Calculated properties

Q: What does HSE06 hybrid DFT give for Ba<sub>4</sub>Zn (I4/mmm, tetragonal)?
A: The atomic volume is 53.7 Å3/atom.

Q: What does WC give for Rb<sub>2</sub>KCl<sub>3</sub> (P-3m1, trigonal)?
A: The atomic volume is 33.7 Å3/atom.

Q: What does MS1 give for La<sub>2</sub>W<sub>4</sub>Si<sub>3</sub>GeC<sub>2</sub> (I4mm, tetragonal)?
A: The atomic volume is 16.3 Å3/atom.

Q: What does SG4 give for Mg<sub>3</sub>Ir<sub>2</sub>RhGa<sub>3</sub> (P-62m, hexagonal)?
A: The atomic volume is 15.3 Å3/atom.

Q: What does HISS+SOC give for HfNb2C2 (Immm)?
A: The atomic volume is 13.6 Å3/atom.

Q: What does EAM (force field) give for TaMo<sub>5</sub> (Cmmm, orthorhombic) (under biaxial strain of +1% in the (001) plane)?
A: The atomic volume is 16.1 Å3/atom.

Measurements on unstrained Mg2Si (Fm-3m) find a volume of 21.22 Å³/atom (diffraction).
Task: estimate the DFT-LDA result for Mg2Si (Fm-3m) (-1% biaxial strain in the (001) plane).
Answer: atomic volume 20.1 Å3/atom

Q: What does DFT-LDA give for TiTaNbAl<sub>9</sub> (Fmm2, orthorhombic)?
A: The atomic volume is 15.3 Å3/atom.

Task: estimate the HSE06 hybrid DFT result for Zr<sub>4</sub>N<sub>2</sub>SbS (P-6m2, hexagonal).
Answer: atomic volume 15.9 Å3/atom

Q: What does MACE-MPA-0 (machine-learned potential) give for Rh<sub>5</sub>Ni (P4/mmm, tetragonal) (uniaxially strained by +1% along [001])?
A: The atomic volume is 13.8 Å3/atom.

Q: What does r2SCAN+rVV10 give for Y<sub>2</sub>RuNiZn (Imm2, orthorhombic) (under biaxial strain of -1% in the (001) plane)?
A: The atomic volume is 18.7 Å3/atom.

Q: What does DFT-LDA give for CoNiCu<sub>10</sub> (C2/m, monoclinic)?
A: The atomic volume is 10.6 Å3/atom.

Measurements on MgAgSb (I-4c2) find a volume of 22.27 Å³/atom (diffraction).
Task: estimate the GGA-PBEsol result for beta-MgAgSb.
Answer: atomic volume 21.7 Å3/atom

Q: What does WC give for Li<sub>2</sub>SnO<sub>3</sub> (Cmmm, orthorhombic)?
A: The atomic volume is 10.8 Å3/atom.

In experiments on InPO4 (Cmcm), the volume is 11.75 Å³/atom (diffraction).
Q: What does SevenNet-0+D3(BJ) (machine-learned potential) give for InPO<sub>4</sub> (I4<sub>1</sub>/amd, tetragonal)?
A: The atomic volume is 11.2 Å3/atom.

Q: What does mBEEF give for AgInTe<sub>2</sub>O<sub>8</sub> (C2/m, monoclinic)?
A: The atomic volume is 17.3 Å3/atom.